Within r2SCAN, calcite-type AlBO3 [R-3c] (remark: without LO-TO splitting) is found to have an ω$_{max}$(Γ) of 1266 cm-1.
Within r2SCAN, PbAcO$_{2}$Cl [Cmcm, No. 63] (remark: without LO-TO splitting) is found to have an ω$_{max}$(Γ) of 512 cm-1.
ZnUO$_{4}$ [Imma, No. 74] was studied in r²SCAN+rVV10 (remark: without LO-TO splitting), where its ω$_{max}$(Γ) equals 739 cm-1.
Within r2SCAN, Cs$_{2}$LuCuBr$_{6}$ [Fm$\bar{3}$m, No. 225] (remark: without LO-TO splitting) is found to have an ω$_{max}$(Γ) of 184 cm-1.
Fr2GeF6 [Fm-3m] was studied in HSE06 (remark: without LO-TO splitting), where its ω$_{max}$(Γ) equals 602 cm-1.
Ca$_{2}$Pb$_{7}$F$_{18}$ [P4$_{2}$/mnm, No. 136] was studied in r2SCAN (remark: without LO-TO splitting), where its ω$_{max}$(Γ) equals 358 cm-1.
Ca2LuAgSe4 [Cmmm] was studied in r²SCAN+rVV10 (remark: without LO-TO splitting), where its ω$_{max}$(Γ) equals 248 cm-1.
Within r2SCAN, CaTiF$_{6}$ [Fm$\bar{3}$m, No. 225] (remark: without LO-TO splitting) is found to have an ω$_{max}$(Γ) of 654 cm-1.
beta-Ga$_{2}$O$_{3}$ [C2/m, No. 12] was studied in r²SCAN+rVV10 (remark: without LO-TO splitting), where its ω$_{max}$(Γ) equals 768 cm-1. Experiment gives Ga2O3 (C2/m) a highest zone-centre phonon of 766.9 cm⁻¹ (monoclinic beta, single crystal, 293 K, polarized micro-Raman).
CaGeO3 [R-3c] was studied in r2SCAN (remark: without LO-TO splitting), where its ω$_{max}$(Γ) equals 819 cm-1.
Within r2SCAN, Ca$_{3}$Sc$_{2}$Si$_{3}$O$_{12}$ garnet (remark: without LO-TO splitting) is found to have an ω$_{max}$(Γ) of 994 cm-1.
BaMgH$_{4}$ [Cmcm, No. 63] was studied in r²SCAN+rVV10 (remark: without LO-TO splitting), where its ω$_{max}$(Γ) equals 1484 cm-1.